| Crystal | Symmetry | System | Method | Remark | Result | expt. |
|---|---|---|---|---|---|---|
| GeSiCSn | P3m1 | (11-20) surface, 3.7 Å film | DFT (LDA) | - | ionization energy 4.99 eV | - |
| VTi3Si4 | Pmmm | neutral Si-on-V antisite, 32-atom cell, from the pure elements | DFT-PBEsol | - | ΔEf 0.73 eV | - |
| full-Heusler Ni₂MnSn | - | - | DFT-PBEsol | - | net magnetization 0.98 Bohr magnetons per atom | saturation moment per atom 1.05 μB (L21, spontaneous magnetisation at 4.2 or 5 K) |
| ordered In₀.₅Ga₀.₂₅Al₀.₂₅N | I4̄, no. 82 | Cd_In (site 1 of 2), 1/8 substitution | DFT-PBE | doubtful | net μ_spin per cell 0.991 Bohr magnetons | - |
| SnCSi₆ | R3m, no. 160 | neutral Va_Sn, 32 atoms per supercell | DFT-PBE | - | average outward displacement of the defect's nearest neighbors -0.228 Å; maximum atomic displacement in the host lattice 0.446 Å | - |
| vanadium | - | (110) slab, thickness ~11 Å, W replacing the outermost V atoms | DFT-PBE | - | mean density of states in a window of roughly ±0.2 eV centred on EF 1.093 states/eV per atom | - |
| Cr3Si-type triniobium aluminide | - | Zn_Al, 1/8 substitution | DFT-PBEsol | - | unit-cell parameter a 5.136 Å; mean dopant-site bond length (CN = 12) 2.877 Å; change in cell volume per atom -0.214 % | - |
| FeCoPtNi | Cm | - | TPSS | - | net magnetization 1.33 Bohr magnetons per atom | Fe0.25Co0.25Ni0.25Pt0.25 (alloy, Fm-3m): saturation moment per atom 1.464 μB (magnetization isotherm at 50 K) |
| galena (lead sulfide) | - | As_S, 1/16 substitution | DFT-PBEsol | - | energy of substitution 1.64 eV | - |
| LuScGa₂O₆ | P3̄m1, no. 164 | - | DFT-PBE | doubtful: it includes the strain energy of another functional's geometry | formation energy -2.62 eV per atom | - |
| CuPt-ordered In₀.₅Al₀.₅P | R3m, no. 160 | - | DFT-HSE06 | - | computed lowest direct bandgap 2.279 eV | In0.5Al0.5P (alloy, F-43m): smallest direct gap 2.69 eV (film, 5 K) |
| fully lithiated graphite (LiC₆) | - | at a (0001) biaxial strain of -3% | DFT-PBE | - | mean density of states in a window of roughly ±0.4 eV centred on EF 0.164 states/eV per atom | - |
| SrSnS₃ | Pnma, no. 62 | neutral Va_Sn, vs. pure elements, 40 atoms/cell | DFT-PBE | doubtful: it includes the strain energy of another functional's geometry | ΔEf 3.30 eV | - |
| Sn₄In₃SbSe₁₀ | Pm, no. 6 | - | PET-OMat-S (machine-learned potential) | - | mean atomic volume 28.3 Å^3/atom | - |
| CoPt | - | (001) slab, roughly 9 Å in thickness, a {311} face of the cubic parent, outermost platinum substituted with nickel | DFT-PBEsol | - | net magnetization 1.17 Bohr magnetons per atom | - |
| SrMg₂N₂ | P3̄m1, no. 164 | (112̄0) surface, 5.5 Å thin film | DFT-PBE | - | CBM depth below vacuum 3.18 eV | - |
| Cu2SSe | P3m1 | - | DFT-PBE | - | mean density of states in a window of roughly ±0.4 eV centred on EF 0.366 states/eV per atom | - |
| ordered AlSe₀.₅S₀.₅ | R3m, no. 160 | Cl_S (site 1 of 2), 1/8 substitution | PBE+D3(BJ) | - | energy of substitution 0.95 eV | - |
| Cd4Hg2SSe5 | P3m1 | Te substituting for Se (site 5 of 5), 1 in 15 | DFT-PBE | doubtful: it includes the strain energy of another functional's geometry | energy of substitution 0.36 eV | - |
| ordered LiAg₂Sn₀.₅Ge₀.₅ | R3̄m, no. 166 | neutral Ge_Li, 32 atoms per supercell | DFT-PBEsol | - | average outward displacement of the defect's nearest neighbors 0.041 Å; maximum atomic displacement in the host lattice 0.195 Å | - |
| MoP | P-6m2 | (11-20) surface, 6.5 Å film | optB86b-vdW | - | mean density of states in a window of roughly ±0.2 eV centred on EF 0.788 states/eV per atom | - |
| Ag2AlGaTe4 | I-4 | - | WC | doubtful: it includes the strain energy of another functional's geometry | AgAlTe₂–AgGaTe₂ mixing energy (I4̄2d endmembers as reference) 0.848 meV/atom | - |
| Co₂Ag | P3̄m1, no. 164 | Au_Co, 12.5% Au-doped | AM05 | - | mean density of states in a window of roughly ±0.4 eV centred on EF 0.988 states/eV per atom; spin polarization near EF -65.49 %; net μ_spin per cell 11.88 Bohr magnetons; max. atomic spin moment ms 1.727 Bohr magnetons | - |
| marcasite iron ditelluride | - | (010) surface, 9.2 Å thin film | DFT-PBEsol | doubtful | surface formation energy 1.08 J/m2 | - |
| WSSe | P-3m1 | sheet, 5 layers | HSE06@PBE | doubtful | ionization energy 4.65 eV | - |
| Hg₃Mg₃Se₅S | P31m, no. 157 | - | DFT-PBEsol | - | calculated density 5.654 g/cm^3; mean distance to the closest neighbouring atom 2.551 Å; unit-cell parameter a 7.379 Å; lattice parameter c 6.861 Å; avg. distance from S to its 4 NNs 2.527 Å; avg. distance from Se to its 4 NNs 2.613 Å | - |
| Li8ZrO6 | R-3 | N substituting for O, 16.7% N | DFT-PBEsol | - | net μ_spin per cell 1 Bohr magnetons; max. atomic spin moment ms 0.503 Bohr magnetons | - |
| wurtzite magnesium selenide | - | - | PET-OMAD-S (machine-learned potential) | - | formation energy -1.22 eV per atom | MgSe (Fm-3m): formation enthalpy -293 kJ/mol (powder, tabulated experimental enthalpy) |
| wurtzite magnesium oxide | - | (112̄0) surface, 13.2 Å thin film | DFT (LDA) | - | computed energy band gap 3.09 eV | bulk MgO (phase not stated): band gap 7.8 eV (bulk value, approximate) |
| Zr₄CP₄ | I4/mmm, no. 139 | (100) surface, 6.9 Å thin film | DFT-PBEsol | - | computed energy band gap 0.00 eV | - |
| InGa₂P₂As | Imm2, no. 44 | Sn_As, 1/5 substitution | DFT-PBEsol | - | unit-cell parameter a 3.926 Å; b-axis lattice constant 4.033 Å; lattice parameter c 17.38 Å; mean dopant-site bond length (CN = 4) 2.640 Å; change in cell volume per atom 1.486 % | - |
| SrGe2 | P-3m1 | (11-20) surface, 6.2 Å film | DFT-PBEsol | - | surface formation energy 0.71 J/m2 | - |